Calculated properties

At the DFT (r2SCAN) level, the Rb5H4Cl(001) surface (space group I4/mmm) (d_slab = 6.2 Å) shows a conduction band minimum below the vacuum level of 0.40 eV.

At the PBE+D3 level, the Cd2CaP2(11-20) surface (space group P-3m1) (d_slab = 4.3 Å) shows a conduction band minimum below the vacuum level of 3.20 eV.

According to PBE+D3(BJ), the (001) facet of ferruccite (NaBF4) (d_slab = 6.9 Å) has a conduction band minimum below the vacuum level of 1.38 eV.

As measured, undoped BN (P-6m2) has an optical gap of 6.04 eV (deep-UV cryogenic micro-photoluminescence of the exciton). According to rev-vdW-DF2, O substituting for N (site 1 of 2) in BN (space group P-6m2) (1 in 18) (remark: doubtful: the moment doesn't fit the electron count, so bands are partly filled on this k-mesh) has a theoretical widest DOS gap near the Fermi level E_F of 3.840 eV and a theoretical energy gap between occupied and unoccupied states of 0.000 eV.

According to rev-vdW-DF2, TaHfTe4 (space group P2/m) has a mean layer spacing of 6.743 Å.

At the optB88-vdW level, substitutional antimony on the silicon site (site 3 of 3) in ordered Sn0.125Si0.375Ge0.5 (space group C2) (on 1 of 12 sublattice sites) (remark: doubtful: it includes the strain energy of another functional's geometry) shows a substitutional energy of 0.75 eV.

According to MEAM (force field), the Fe5Mn(100) surface (space group P2/m) (d_slab = 4.8 Å) has a surface energy σ of 2.29 J/m^2.

At the PET-OMat-S (machine-learned potential) level, an ultrathin sheet of Sn2TiS4Se2 (space group C2/m) (1 layer thick) (remark: doubtful: it includes the strain energy of another functional's geometry) shows an enthalpy of formation of -0.60 eV/atom.